Compound; Symmetry; System; measured; Theory; Remark; Result
Li2BaCd2Ge2 (lithium barium cadmium germanide); #166; (10-11) surface plane, t_film = 11.7 Å; -; DFT-LDA; doubtful: it includes the strain energy of another functional's geometry; surface energy 0.85 J/m2
Cd3S2Se; Immm; neutral S vacancy, 30-atom cell, from the pure elements; -; DFT (PBEsol); -; formation energy 1.90 eV
BaAuO2; R-3m; -; -; DFT (PBEsol); -; "density of states within about 0.2 eV of the Fermi level 1.433 states/eV per atom; mean Fermi velocity 1.629 10⁵ m/s"
Na4InBr5 (sodium indium bromide); #87; -; -; SevenNet-l3i5 (machine-learned potential); -; "shear modulus (Hill average) 8.13 GPa; Young's modulus (Hill average) 21.07 GPa; elastic constant C11 31.83 GPa; elastic constant C12 13.01 GPa; elastic constant C13 9.16 GPa; elastic constant C33 28.94 GPa"
V2CrMn intermetallic; #225; (1 1 0) surface plane, t_film = 4.0 Å; -; r2SCAN meta-GGA; -; "mean distance to the nearest neighbour 2.309 Å; distance between the film's outermost nuclei 1.913 Å; shortest distance between two atoms 2.293 Å"
Ba2LaNbO6 (barium lanthanum niobium oxide); #12; P on the O site (P_O) (5-fold site), site fraction 1/24; -; HISS; -; "computed gap between filled and empty levels 1.912 eV; net spin moment of the cell 1 μB; largest spin moment on one atom 0.526 μB"
thortveitite-type indium disilicate; -; Ti on the In site (Ti_In), site fraction 1/8; -; MS0; doubtful: it includes the strain energy of another functional's geometry; substitution energy -3.31 eV
Pd2B; Pnnm; -; volume = 12.47 Å³/atom (diffraction); DFT (PBEsol); -; volume 12.4 Å³/atom
Zr3SiO8; #121; S on the O site (S_O) (4-fold site), site fraction 1/32; -; HSE06 hybrid DFT; -; "lattice constant a 5.003 Å; lattice constant c 10.48 Å; mean distance from the doped site to its nearest neighbour 2.176 Å; change in volume per atom 2.701 %"
Y3Al2N5 (yttrium aluminum nitride); #71; -; -; r2SCAN meta-GGA; -; highest zone-centre vibration of the computed cell 711.5 cm⁻¹
Ba5Bi2P (barium bismuth phosphide); #2; neutral Ba-site vacancy (V_Ba) (13-fold site), 32 atoms per supercell, pure elements as reference; -; DFT (PBEsol); -; formation energy 0.75 eV
Cr2MoVO6 (chromium molybdenum vanadium oxide); #146; Au on the Cr site (Au_Cr) (site 2 of 2), site fraction 1/8; -; r2SCAN meta-GGA; doubtful: it includes the strain energy of another functional's geometry; substitution energy 4.86 eV
marrite (PbAgAsS3); -; (0 0 1) surface plane, t_film = 10.9 Å; -; rev-vdW-DF2; doubtful: it includes the strain energy of another functional's geometry; surface energy 0.39 J/m2
Li2OsCl6 (lithium osmium chloride); #148; Ni on the Li site (Ni_Li), site fraction 1/8; -; r²SCAN+rVV10; -; "lattice constant a 6.147 Å; lattice constant c 17.08 Å; mean distance from the doped site to its 6 nearest neighbours 2.406 Å; change in volume per atom -0.268 %"
NiAu5Cu6 intermetallic; #65; neutral Au-site vacancy (V_Au) (site 2 of 3), 36-atom simulation cell; -; r²SCAN+rVV10+SOC; -; density of states within about 0.4 eV of the Fermi level 0.360 states/eV per atom
Hf3TiP4; -; (11-20) film, about 7 Å thick; -; HSE06 hybrid DFT; -; computed band gap 0.00 eV
Nb2GaC MAX phase; P63/mmc; Mg substituting for Ga, 1 in 8; -; N12; -; density of states within about 0.4 eV of the Fermi level 0.407 states/eV per atom
YBi5Sc2O12 (yttrium bismuth scandium oxide); #1; -; -; AM05; doubtful: it includes the strain energy of another functional's geometry; energy of mixing from Y3ScO6 and Bi3ScO6 in the R-3 structure 7.854 meV/atom
Cu2HgI4 (copper mercury iodide); #111; neutral Hg antisite on the I site (Hg_I), 28-atom simulation cell; Cu2HgI4 (I-42m): band gap = 1.96 eV (film, optical measurement); GAM; doubtful; computed widest gap near the Fermi level 0.468 eV
InTeS; #63; Sb on the Te site (Sb_Te), site fraction 1/12; -; r2SCAN meta-GGA; -; "lattice constant a 4.002 Å; lattice constant b 14.37 Å; lattice constant c 5.596 Å; mean distance from the doped site to its 4 nearest neighbours 2.878 Å; change in volume per atom 0.298 %"
Fe4Co8In3Ga intermetallic; #221; -; -; DFT (PBEsol); -; formation energy 0.01 eV/atom
Ag2CdSiS2Se2; Fmm2; (110) surface, 14.1 Å film; -; optPBE-vdW; -; ionization potential 5.97 eV
V3GaO8 (vanadium gallium oxide); #8; Ti on the vanadium site (Ti_V) (site 1 of 3), 11.1% Ti doping; -; r2SCAN meta-GGA; -; "net spin moment of the cell 5 μB; largest spin moment on one atom 0.869 μB"
Zn5Pb3Si4; P-43m; -; -; r2SCAN meta-GGA; -; "density 6.723 g/cm³; mean distance to the nearest neighbour 2.690 Å; lattice constant a 6.399 Å; mean distance from Zn to its 4 nearest neighbours 2.726 Å; mean distance from Pb to its 4 nearest neighbours 2.867 Å"
Ir3Al4 intermetallic; #12; -; -; r2SCAN meta-GGA; -; "lattice constant a 7.297 Å; lattice constant b 4.213 Å; lattice constant c 7.173 Å; density 10.96 g/cm³; mean distance to the nearest neighbour 2.515 Å; mean distance from Ir to its 11 nearest neighbours 2.682 Å"
Ti10Ge3Si3; Amm2; Sb substituting for Si (site 2 of 2), 1 in 6; -; HSE06 hybrid DFT; -; density of states within about 0.4 eV of the Fermi level 0.446 states/eV per atom
TeO3; R-3c; Ca substituting for Te, 1 in 8; -; optB88-vdW; -; "net spin moment of the cell 4 μB; largest spin moment on one atom 0.364 μB"
HgNaPS4; #82; (1 0 0) surface plane, t_film = 6.3 Å; -; HSE06 hybrid DFT; -; electron affinity 3.06 eV
Zr2MoGe2; P4/mbm; (100) surface, 10.2 Å film; -; r2SCAN meta-GGA; -; work function 3.96 eV
HgZnO2; I-42d; Ag substituting for Hg, 1 in 8; -; MACE-MPA-0+D3(BJ) (machine-learned potential); -; substitution energy 0.96 eV
Mg3N2 (magnesium nitride); #194; (10-10) surface plane, t_film = 12.0 Å; -; vdW-DF-cx; -; electron affinity 3.16 eV
LaFeF6 (lanthanum iron fluoride); #225; -; -; EV93; -; largest spin moment on one atom 4.228 μB